When Ba3Y4O9 in R3, #146 (under biaxial strain of -1% in the (10-10) plane) is calculated with PBEsol, the harmonic mean of the directional hole effective masses is 1.095 m_0, the strain energy per atom is 2.216 meV/atom and the average in-plane stress (tensile positive) is -1.978 GPa.
When InGa7Se7S in P3m1, #156 is calculated with PBEsol+D3(BJ) (remark: doubtful: it includes the strain energy of another functional's geometry), the heat of formation is -0.54 eV/atom.
When C7H8O2Te in P-1, #2 is calculated with HSE06+D3, the calculated energy band gap is 2.99 eV.
When Li2MnCl4 in I-4 is calculated with r²SCAN (remark: doubtful), the harmonic mean of the directional hole effective masses is 3.313 m_0.
When Zn3Ge in Immm is calculated with WC, the DOS within ~0.4 eV of EF is 0.297 states/eV per atom.
We ran PBEsol+SOC on UCu2Si2 in I4/mmm, #139 and found that its net magnetic moment μ is 0.00 Bohr magnetons per atom. Experimentally, it has a saturation moment per atom of 0.35 μB (single crystal, 2 K, magnetisation).
We ran mBEEF on YLu2Ag3 in P4/mmm, #123 and found that its calculated energy band gap is 0.00 eV.
When CsIBr6 in R-3, #148 is calculated with MS1 (remark: doubtful), the harmonic mean of the directional hole effective masses is 1.498 m_0.
We ran r²SCAN on Cu3Se2 in R32 (at 16 GPa) and found that its dilatation ΔV/V is -13.36 %.
We ran PET-OMat-S (machine-learned potential) on La3NdTe4Cl4 in P-1 and found that its atomic volume is 28.5 Å³/atom.
We ran HSE06+D3(BJ) on C12H10CuN12 in P-1, #2 (under biaxial strain of -1.5% in the (001) plane) (remark: doubtful) and found that its average electron effective mass is 9.24 m_0.
When Cu6TaVTe8 in P-4m2, #115 (under biaxial strain of +1% in the (110) plane) is calculated with HSE06, the atomic volume is 27.3 Å³/atom.
We ran r²SCAN on CaIn2 in R-3m, #166 and found that its DOS within ~0.2 eV of EF is 0.360 states/eV per atom and its average vF is 8.182 10⁵ m/s.
We ran HSE06 on AgC2N3 in Cmcm, #63 (uniaxially strained by +1% along [001]) (remark: doubtful) and found that its harmonic mean of the directional hole effective masses is 1.133 m_0.
When C20H14N2O8 in P-1, #2 is calculated with PBEsol+D3(BJ), the calculated smallest valence-to-conduction band gap at the same k-point is 0.871 eV.
We ran r²SCAN on La3GeS2 in C2/c, #15 and found that its atomic volume is 27.4 Å³/atom.
When CuCd2GaS4 in I-42m, #121 (uniaxially strained by -1.5% along [001]) is calculated with GLLB-SC, the harmonic mean of the directional hole effective masses is 0.814 m_0.
When SrAu2SnSe4 in I222 is calculated with PBEsol, the harmonic mean of the directional hole effective masses is 0.474 m_0.
We ran MACE-MPA-0 (machine-learned potential) on TiAlN2 in R-3m, #166 and found that its heat of formation is -1.41 eV/atom.
When BaHg2P2 in P-3m1, #164 is calculated with r²SCAN, the atomic volume is 25.9 Å³/atom.
We ran HSE06 on tetragonal PbO and found that its calculated smallest valence-to-conduction band gap at the same k-point is 3.263 eV. Measurements on it find a smallest direct gap of 2.84 eV (300 K, optical absorption).
We ran r²SCAN+rVV10 on ordered CoGa0.8Al0.2 in P4/mmm, #123 (+1.5% [110] uniaxial strain, lateral dimensions fixed) (remark: doubtful: the average over energy may be far from the value at the Fermi level itself, and can even change the other way) and found that its DOS within ~0.2 eV of EF is 0.560 states/eV per atom.
When Ni4Zn3 in I4/mmm, #139 is calculated with PBEsol, the ρ is 8.901 g/cc, the average distance from each atom to its closest neighbor is 2.457 Å, the cell parameter a is 2.583 Å, the c is 24.10 Å and the ⟨d⟩ from the Zn site to its 12 NNs is 2.580 Å.
We ran r²SCAN on In3Te in Imm2, #44 and found that its DOS within ~0.2 eV of EF is 0.340 states/eV per atom and its average vF is 9.042 10⁵ m/s.